GaSn2 [P2] was studied in PET-MAD-S 1.6 (machine-learned potential), where its V/N equals 24.6 Å^3/atom.
hexagonal HfCrN2 [P-6m2, #187] was studied in SevenNet-l3i5 (machine-learned potential), where its V/N equals 10.5 Å^3/atom.
Within GFN1-xTB (tight binding), monoclinic Ga3PAs2 [Cc, #9] is found to have a V/N of 23.5 Å^3/atom.
Within PBE+D3(BJ), monoclinic TiZr3S2Se6 [Pm, #6] is found to have a V/N of 22.9 Å^3/atom.
ZB InP ((001) biaxial strain, ε = -2%) was studied in GFN1-xTB (tight binding), where its V/N equals 26.2 Å^3/atom. Measurements on unstrained InP (F-43m) find a volume of 25.03 Å³/atom (diffraction).
Within rev-vdW-DF2, hexagonal PtMoTe4 [P-6m2, #187] is found to have a V/N of 25.5 Å^3/atom.
Within PET-OMAD-S (machine-learned potential), Cd3S2Te [P3m1] is found to have a V/N of 27.6 Å^3/atom.
Within PET-MAD-S 1.6 (machine-learned potential), 14H-SiC (under uniaxial strain of -1.6% in the [11-20] direction) is found to have a V/N of 10.2 Å^3/atom. In experiments on unstrained SiC (P3m1), the volume is 10.35 Å³/atom (diffraction).